Within LDA, MnCo₂Al in Fm-3m (+2.4% biaxial strain parallel to (111)) is found to have a net magnetic moment μ of 1.01 Bohr magnetons per atom. Experimentally, unstrained MnCo2Al (Fm-3m) has a saturation moment per atom of 1.018 μB.

L12 MnPt₃ in Pm-3m (-1% biaxial strain parallel to (111)) was studied in HSE, where its net magnetic moment μ equals 1.26 Bohr magnetons per atom. In the lab, unstrained MnPt3 (Cu3Au type, Pm-3m) shows a saturation moment per atom of 1.01 μB (0 K, ordered state).

LiFeF₆ in R-3 (+5.4% shear deformation between [0001] and [11-20]) was studied in LDA, where its net magnetic moment μ equals 0.38 Bohr magnetons per atom.

EuCu2Sn2 in C2/m was studied in HSE, where its net magnetic moment μ equals 1.41 Bohr magnetons per atom.